{"compound": "Ba₂MgPuO₆", "space_group": "Fm3̄m, #225", "method": "r2SCAN", "cell volume per atom [Å^3/atom]": 14.5}
{"compound": "FeNiP", "space_group": "Pnma, #62", "method": "PBE", "ρ [g/cm³]": 7.31, "energy above the convex hull of competing phases [meV per atom]": 6, "cohesive energy Ec [eV/atom]": 4.88, "density of states at the Fermi level [per eV per atom]": 0.39}
{"compound": "FeCoSi", "space_group": "Immm, #71", "method": "r2SCAN", "site magnetic moment (max.) [Bohr magnetons]": 2.96, "μ_0M_s [T]": 1.09, "absolute DOS spin polarization at EF [%]": 90, "E(lowest non-FM order) − E(FM) [meV per magnetic atom]": 92}
{"compound": "Mn₂CoGa", "space_group": "P4/mmm, #123", "method": "PBE", "site magnetic moment (max.) [Bohr magnetons]": 3.01, "μ_0M_s [T]": 1.75, "absolute DOS spin polarization at EF [%]": 9, "E(lowest non-FM order) − E(FM) [meV per magnetic atom]": 60, "experiment": "Mn2CoGa (F-43m): saturation moment per atom 0.495 μB (polycrystal, 5 K, SQUID)"}
{"compound": "NaTlPb₂", "space_group": "P4/mmm, #123", "method": "r2SCAN", "cell volume per atom [Å^3/atom]": 28.9}
{"compound": "HfZrI₆", "space_group": "P31m, #157", "method": "HSE06 with spin-orbit coupling", "difference between the direct and fundamental band gaps (HSE06+SOC) [eV]": 0.19, "spin–orbit lowering of the HSE06 gap Eg [eV]": 0.01}
{"compound": "ZrW₈Al", "space_group": "R3̄m, #166", "system": "no spin", "method": "PBE", "ρ [g/cm³]": 16.03, "cohesive energy Ec [eV/atom]": 7.65, "density of states at the Fermi level [per eV per atom]": 0.71}
{"compound": "In2HfSe4", "space_group": "P3m1", "method": "r2SCAN", "magnetization M [μB/atom]": 0.00}
{"compound": "AlCrSe₃", "space_group": "Pnma, #62", "method": "PBE", "calculated minimum vertical gap between the valence and conduction bands [eV]": 1.34}
{"compound": "SrSiF₆", "space_group": "R3̄m, #166", "method": "PBE", "ρ [g/cm³]": 3.86, "energy above the convex hull of competing phases [meV per atom]": -36, "cohesive energy Ec [eV/atom]": 5.12}
{"compound": "LuYCo₆B₄", "space_group": "P6/mmm, #191", "method": "r2SCAN", "site magnetic moment (max.) [Bohr magnetons]": 0.59, "μ_0M_s [T]": 0.05, "absolute DOS spin polarization at EF [%]": 5, "E(lowest non-FM order) − E(FM) [meV per magnetic atom]": -9}
{"compound": "LiOsO₃", "space_group": "C2/m, #12", "method": "r2SCAN", "magnetization M [μB/atom]": 0.00}
{"compound": "MnFe₃CoIr₃", "space_group": "R3̄m, #166", "method": "r2SCAN", "site magnetic moment (max.) [Bohr magnetons]": 3.70, "μ_0M_s [T]": 1.98, "absolute DOS spin polarization at EF [%]": 27, "E(lowest non-FM order) − E(FM) [meV per magnetic atom]": 62}
{"compound": "matlockite-type SrBrF", "space_group": "P4/nmm, #129", "method": "HSE06", "calculated VBM–CBM gap [eV]": 6.39}
{"compound": "C15b CaMgNi₄", "method": "r2SCAN", "cell volume per atom [Å^3/atom]": 13.9}
{"compound": "Fe₃Co₄Ge", "space_group": "Im3̄m, #229", "method": "r2SCAN", "magnetization M [μB/atom]": 1.96}
{"compound": "Ca₃BrCl₂F₃", "space_group": "C2/m, #12", "method": "PBE", "calculated VBM–CBM gap [eV]": 5.49}
{"compound": "NaTiO(BO3)", "space_group": "P-6c2", "system": "compare: mixture", "method": "LDA against the same mixture", "LDA decomposition energy (compound minus competing-phase mixture) [meV per atom]": 85}
{"compound": "Li₂CO₃", "space_group": "Cm, #8", "method": "r²SCAN0", "calculated minimum vertical gap between the valence and conduction bands [eV]": 8.54, "ρ [g/cm³]": 2.23, "energy above the convex hull of competing phases [meV per atom]": 25, "experiment": "Li2CO3 (C2/c): optical gap 7.5 eV (roughly, between 7.1 and 7.6 eV by the onset's assumed shape, at 295 K, by reflection electron energy loss spectroscopy), density 2.111 g/cm³ (given as specific gravity)"}
{"compound": "KNa₅Nb₂O₈", "space_group": "P1, #1", "method": "r2SCAN", "ΔHf [eV/atom]": -2.38}
{"compound": "SrCaAu₂Si₂", "space_group": "P3̄m1, #164", "method": "r2SCAN", "magnetization M [μB/atom]": 0.09}
{"compound": "Bi₂Sb₂Te₃", "space_group": "R3̄m, #166", "method": "r²SCAN+D4", "ρ [g/cm³]": 7.30, "energy above the convex hull of competing phases [meV per atom]": 16, "density of states at the Fermi level [per eV per atom]": 0.02}
{"compound": "CrTiO₃", "space_group": "P1̄, #2", "method": "r²SCAN+U", "ΔHf [eV/atom]": -2.75}
{"compound": "HgCl", "space_group": "I4/mmm", "method": "r2SCAN", "cell volume per atom [Å^3/atom]": 28.2, "experiment": "volume 27.35 Å³/atom (diffraction)"}